Simulation summary

* trigonal TiRu3Al2 [P-3m1]: DFT-PBEsol volume 13.5 Å³ per atom
* tetragonal CaIrSi3 [I4mm]: AM05 volume 17.0 Å³ per atom
* rock-salt CaO [Fm-3m], -1.6% uniaxial strain along [111]: DFT-PBEsol volume 13.5 Å³ per atom [experiment: unstrained CaO (Fm-3m): volume = 13.97 Å³/atom (293 K, diffraction)]
* cubic CaF2, +1.5% uniaxial deformation along [001]: DFT-r2SCAN volume 13.4 Å³ per atom [experiment: unstrained CaF2 (Fm-3m): volume = 13.59 Å³/atom (diffraction)]